Computed values

Cu2GeTe3 (Fdd2) / DFT-PBEsol / formation enthalpy -0.06 eV/atom [experiment: Cu2GeTe3 (phase not stated): formation enthalpy -92 kJ/mol (298 K, EMF)]
GeNiSiY (Cmcm, #63) / r²SCAN-L / electronic density of states near the Fermi level (within about 0.2 eV) 0.357 states/eV per atom
MnSn₂Zr₆ (P6̄2m, #189) / DFT (LDA) (remark: doubtful: it includes the strain energy of another functional's geometry) / formation enthalpy -0.40 eV/atom
MgO₂Sn (Pmmn, #59) / DFT-r2SCAN / formation enthalpy -1.86 eV/atom
SeO2 (P42/mbc) / HSE06+BSE / binding energy of the first direct exciton 1.128 eV / first bright exciton energy EX 4.368 eV / BSE refractive index at 589 nm 2.134 [experiment: refractive index 1.76 (at 589 nm)]
Ni₃Pd (Imm2, #44), alternating spin-up and spin-down (100) planes / DFT-PBEsol / ρ 10.17 g/cm³ / mean distance to the closest neighbouring atom 2.473 angstrom
hcp argon (P6₃/mmc, #194) / HSE06+D3 / calculated min. direct gap 10.19 eV [experiment: Ar (solid, Fm-3m): band gap 14.16 eV]
Ca₂In (Pnma, #62), biaxial ε∥ = +2%, (001) plane / DFT-PBEsol / calculated band gap 0.00 eV
Ag₂Au₃MgSr (C2, #5) / DFT-PBEsol / elastic Debye temperature θD 199.2 K
Ga₂Ge₂S₅ (P3̄m1, #164) / DFT (LDA) / electronic density of states near the Fermi level (within about 0.2 eV) 0.120 states/eV per atom
C₅MoTa₃V (Cm, #8) / PET-OMat-S (machine-learned potential) / lowest ω_opt(Γ) (< 0 if imaginary) 51.14 1/cm
Ir₆NbTa (P6̄m2, #187), biaxial ε∥ = +3%, (0001) plane / DFT-r2SCAN / lattice parameter a 5.716 angstrom / c 4.388 angstrom / ρ 19.09 g/cm³ / mean distance to the closest neighbouring atom 2.738 angstrom / distance from iridium to the closest atom in its first coordination shell 2.731 angstrom / maximum first-shell Ir–neighbour separation r_max 2.903 angstrom
AsLaOPt (P4/nmm, #129) / DFT-HSE06 / electronic density of states near the Fermi level (within about 0.2 eV) 0.265 states/eV per atom
Co2CuIn2 (I4/mmm), -1.2% uniaxial strain along [100] / DFT-PBEsol / c 16.49 angstrom / ρ 9.363 g/cm³ / mean distance to the closest neighbouring atom 2.607 angstrom / distance from cobalt to the closest atom in its first coordination shell 2.423 angstrom / maximum first-shell Co–neighbour separation r_max 3.001 angstrom / mean transverse strain ε_trans 0.555 %
Eu₂STe (Pmc2₁, #26) / SevenNet-l3i5 (machine-learned potential) / lowest ω_opt(Γ) (< 0 if imaginary) 37.91 1/cm
Pt₆SnW (P4/mmm, #123) / MACE-MPA-0 (machine-learned potential) / shear modulus (VRH average) 52.36 GPa / modulus of elasticity (Hill average) 145.2 GPa / stiffness matrix element C11 305.0 GPa / stiffness matrix element C12 179.7 GPa / stiffness matrix element C13 174.8 GPa / stiffness matrix element C33 254.5 GPa
Al5N2PAs2 (R3m) / DFT-r2SCAN / cell volume per atom 17.0 Å³ per atom
carbonyl sulphide (R3m, #160), at a pressure of 2 GPa / HSE06+D3 (remark: without LO-TO splitting) / maximum zone-center phonon frequency (no LO-TO splitting) 2096 1/cm [experiment: COS (R3m): highest zone-centre phonon 2004 cm⁻¹ (film, 65 K, infrared transmission at normal incidence)]
silver disilicate (C2/m, #12) / sX-LDA / calculated band gap 1.48 eV
InLi₄Sc₃Te₈ (C2/m, #12) / HISS+SOC / calculated band gap 0.47 eV
C₁₂H₁₆HgN₂S₈ (C2/m, #12) / r²SCAN+D3(BJ) / lowest ω_opt(Γ) (< 0 if imaginary) 11.07 1/cm / average high-frequency dielectric constant 3.655 / directionally averaged long-wavelength refractive index 1.912
Ba₂BrCINP (Pm, #6) / DFT-r2SCAN / formation enthalpy -1.44 eV/atom
CoNi₃Si₄ (Pmc2₁, #26) / rSCAN / electronic density of states near the Fermi level (within about 0.4 eV) 0.267 states/eV per atom
C₂Pd₂Pt (C2, #5), biaxial ε∥ = -1.5%, (010) plane / MS-B86bl / calculated band gap 0.00 eV